Calculated properties

With PBE+D3(BJ), we obtain for ZrReS₃Te (P3m1) (-1.2% biaxial strain in the (0001) plane) a density of electronic states g(E) within roughly 0.2 eV on either side of the Fermi level of 0.939 states/eV per atom, a strain energy of 3.537 meV/atom and a mean in-plane stress σ_∥ (positive = tensile) of -1.865 GPa.
Calculations on MgCd₄Se₂Te₃ (I4̄m2) (+0.75% uniaxial strain along [110]) with PET-OMAD-S (machine-learned potential) yield a strain energy of 0.148 meV/atom and an axial stress under uniaxial loading (tensile positive) of 0.198 GPa.
With GLLB-SC, we obtain for Cd₄SSeTe₂ (Pm) an average electron effective mass of 0.09 m0.
With MACE-MPA-0+D3(BJ) (machine-learned potential), we obtain for Ga₂AlP₂N (P3m1) (-0.5% biaxial strain in the (11-20) plane) a strain energy of 0.479 meV/atom and a mean in-plane stress σ_∥ (positive = tensile) of -0.918 GPa.
With PET-OMAD-S (machine-learned potential), we obtain for rock-salt hafnium monoboride (remark: without LO-TO splitting) a highest-frequency Γ mode without LO–TO splitting of 494 cm-1.
Calculations on lead tin titanium oxide (Pb₂SnTiO₆) (I4/m) (+2% biaxial strain in the (100) plane, other dimensions held) with PBE yield a mean in-plane stress σ_∥ (positive = tensile) of 6.525 GPa.
As measured, Bi2O3 (β, tetragonal, P-421c) has a band gap of 2.58 eV. Calculations on bismuth trioxide (Bi₂O₃) (Fd3̄m) with rev-vdW-DF2 yield a theoretical E_g (direct) of 2.464 eV.
With PBEsol, we obtain for the W-Mo compound WMo (P2/m) (+3% biaxial strain in the (001) plane) an average volume per atom of 16.1 Å^3/atom.
With PBE+U, we obtain for calcium gadolinium gallium arsenide (Ca₂GdGaAs₃) (Pnma) a total magnetic moment per atom of 1.10 μ_B/atom.
Calculations on W₂V₂S₃Se₅ (P3m1) (on the lattice of W2Mo2S3Se5) with PBE+D3(BJ) yield a mean distance to the closest neighbouring atom of 2.442 Å and a ⟨d_NN⟩ (V site, 6-fold coordination) of 2.417 Å.
With LDA, we obtain for a nanosheet of bismuth trichloride (BiCl₃) (+0.8% uniaxial strain in its plane, at right angles to a shortest lattice vector) (remark: doubtful) a hole effective mass m_h* harmonically averaged over directions of 3.175 m0.
With SevenNet-l3i5 (machine-learned potential), we obtain for scandium aluminum gallium oxide (ScAl₂GaO₆) (R3) an average volume per atom of 9.8 Å^3/atom.
Calculations on TaMo2N3 (P-3m1) (+1.5% biaxial strain in the (10-10) plane) with r2SCAN yield a density of electronic states g(E) within roughly 0.4 eV on either side of the Fermi level of 0.415 states/eV per atom.
With PET-MAD-S 1.6 (machine-learned potential), we obtain for LiCrRu2 (Fm-3m) (+0.5% biaxial strain in the (001) plane) an average volume per atom of 12.3 Å^3/atom.
As measured, Co (cubic close-packed (fcc), nanocrystalline, Fm-3m) has an ordered moment of 1.8 μB (film, 21.6 nm, for Co, 300 K, SQUID magnetometry). With PBE, we obtain for Co (Fm-3m) (-1.2% biaxial strain in the (001) plane) a density of electronic states g(E) within roughly 0.2 eV on either side of the Fermi level of 1.173 states/eV per atom, an avg. Fermi velocity v_F of 3.720 10⁵ m/s, a DOS spin polarization near E_F of -73.57 %, a largest local magnetic moment (spin contribution) of 1.733 μ_B, a strain energy of 2.990 meV/atom and a mean in-plane stress σ_∥ (positive = tensile) of -3.458 GPa.
With PBE+D3(BJ), we obtain for GeSn₃S₅Se₃ (Pm) (-0.8% biaxial strain in the (001) plane) (remark: doubtful) a hole effective mass m_h* harmonically averaged over directions of 0.609 m0.
With PBE, we obtain for In₄Sb₃P (P4̄3m) (on the lattice of In4As3P) a mean distance to the closest neighbouring atom of 2.582 Å and a ⟨d_NN⟩ (Sb site, 4-fold coordination) of 2.708 Å.
In experiments on LaCoO3 (R-3c), the band gap is 0.3 eV. Calculations on LaCoO3 (R-3c) with AM05 yield a theoretical VBM–CBM gap of 0.00 eV.
With EAM (force field), we obtain for MoCo2Al (Fm-3m) (+3% uniaxial strain along [001]) a strain energy of 0.913 meV/atom and an axial stress under uniaxial loading (tensile positive) of 0.636 GPa.
Calculations on a nanosheet of tantalum(IV) sulfide (TaS₂) with LDA (VWN) yield a density of electronic states g(E) within roughly 0.2 eV on either side of the Fermi level of 0.768 states/eV per atom.
Calculations on Sn₄Ge₄SeTe₇ (Cm) with r2SCAN (remark: doubtful) yield an average electron effective mass of 0.22 m0.
With PBE, we obtain for yttrium gallium aluminum nitride (YGaAlN₃) (P2₁) (+2.4% uniaxial strain along [010]) a hole effective mass m_h* harmonically averaged over directions of 1.335 m0, a strain energy of 4.060 meV/atom and an axial stress under uniaxial loading (tensile positive) of 4.263 GPa.
Calculations on GeSi₂ (C2/m) (-1.5% uniaxial strain along [100]) with r2SCAN yield a hole effective mass m_h* harmonically averaged over directions of 0.200 m0.
Calculations on silver bismuth oxide (AgBiO₂) (R3̄m) (+1% biaxial strain in the (0001) plane) with PET-MAD-S 1.6+D3(BJ) (machine-learned potential) yield a strain energy of 1.345 meV/atom and a mean in-plane stress σ_∥ (positive = tensile) of 1.175 GPa.
With PBEsol, we obtain for a nanosheet of rhodium dioxide (RhO₂) a lattice parameter a of 3.045 Å, a mean distance to the closest neighbouring atom of 1.983 Å, a thickness t measured between outermost atomic centres of 1.836 Å, a min. O–1NN distance of 1.983 Å and a largest O–ligand distance in the first coordination shell of 1.983 Å.
Calculations on Ti2VCN2 (C2/m) (Immm order) with PBE yield an average volume per atom of 9.5 Å^3/atom.
Calculations on hafnium diselenide (HfSe₂) (Pa3̄) (at 2 GPa) with PET-OMAD-S (machine-learned potential) (remark: doubtful: it includes the strain energy of another functional's geometry) yield an enthalpy difference with respect to the octahedral 1T structure of 280.9 meV/atom.
With LDA, we obtain for the Ti-Mo compound TiMo (Cmmm) (+1% uniaxial strain along [001]) a theoretical VBM–CBM gap of 0.00 eV.
Calculations on hafnium zirconium carbide (Hf₃Zr₂C₅) (R3̄m) (+1% uniaxial strain along [0001]) with SCAN yield a density of electronic states g(E) within roughly 0.2 eV on either side of the Fermi level of 0.129 states/eV per atom.
With PBEsol, we obtain for tin silicide (SnSi₂) (P3m1) (-3.6% biaxial strain in the (0001) plane) a density of electronic states g(E) within roughly 0.4 eV on either side of the Fermi level of 0.260 states/eV per atom.
Calculations on gallium lead sulfide (Ga₃Pb₂S₂) (R3̄m) with LDA yield a lowest zone-center optical phonon frequency (negative if imaginary) of -79.17 cm-1.
With rigid-ion Morse (force field), we obtain for SnGeSi2O8 (Cmm2) (+1.6% biaxial strain in the (100) plane) a strain energy of 7.626 meV/atom and a mean in-plane stress σ_∥ (positive = tensile) of 7.876 GPa.